Within HSE06, Al substituting for Ge (site 3 of 4) in Ge2SiN4 (Pm) (1 in 12) is found to have a calculated width of the largest electronic gap close to EF of 3.439 eV, a calculated energy separation between the highest filled and lowest empty states of 0.000 eV, a net spin magnetisation per cell of 1 Bohr magnetons and a highest spin moment of any atom of 0.335 Bohr magnetons.

Within HSE06, a neutral S-on-W antisite in WMoSe2S2 (P-6m2) (24-atom cell) is found to have a calculated width of the largest electronic gap close to EF of 0.596 eV and a calculated energy separation between the highest filled and lowest empty states of 0.596 eV. Experiment gives WMoSe2S2 (alloy, P63/mmc) an optical gap of 1.74 eV (nanostructure, UV-Vis absorbance).

Within GGA-PBE, tetragonal lead titanate (No. 99) (remark: doubtful: it relaxed to a cell whose proportions differ from the given one's by over 8%) is found to have a calculated width of the largest electronic gap close to EF of 1.985 eV and a calculated energy separation between the highest filled and lowest empty states of 1.985 eV.

Within GGA-PBEsol, InGaAl₄P₆ (No. 21) is found to have a calculated width of the largest electronic gap close to EF of 1.483 eV and a calculated energy separation between the highest filled and lowest empty states of 1.483 eV.

Within BLYP, the As_Se defect in a sheet of InGaSSe (1/9 substitution) is found to have a calculated width of the largest electronic gap close to EF of 0.989 eV and a calculated energy separation between the highest filled and lowest empty states of 0.000 eV.

Mg₂SnSiO₆ (No. 146) was studied in r²SCAN, where its calculated width of the largest electronic gap close to EF equals 4.404 eV and its calculated energy separation between the highest filled and lowest empty states equals 4.404 eV.

Within rev-vdW-DF2, half-Heusler TiNiSi is found to have a calculated width of the largest electronic gap close to EF of 0.809 eV and a calculated energy separation between the highest filled and lowest empty states of 0.809 eV.

Within LDA, a neutral Se vacancy in SnZnSSe (R3m) (28-atom cell) is found to have a calculated width of the largest electronic gap close to EF of 0.384 eV and a calculated energy separation between the highest filled and lowest empty states of 0.384 eV.

Y₂Sc₃N₅ (No. 71) was studied in HSEsol, where its calculated width of the largest electronic gap close to EF equals 0.916 eV and its calculated energy separation between the highest filled and lowest empty states equals 0.916 eV.

ordered SnS₁.₇₅Se₀.₂₅ (No. 6) was studied in r²SCAN+rVV10, where its calculated width of the largest electronic gap close to EF equals 1.378 eV and its calculated energy separation between the highest filled and lowest empty states equals 1.378 eV.

Within r²SCAN, the Hg_B defect (site 2 of 2) in AlB₃N₄ (No. 115) (x_Hg = 16.7%) (remark: doubtful: the moment doesn't fit the electron count, so bands are partly filled on this k-mesh) is found to have a calculated width of the largest electronic gap close to EF of 2.276 eV and a calculated energy separation between the highest filled and lowest empty states of 0.000 eV.

The F_O defect (4-fold site) in InCu₇O₄ (No. 10) (1/8 substitution) was studied in mBJ, where its calculated width of the largest electronic gap close to EF equals 0.340 eV and its calculated energy separation between the highest filled and lowest empty states equals 0.000 eV.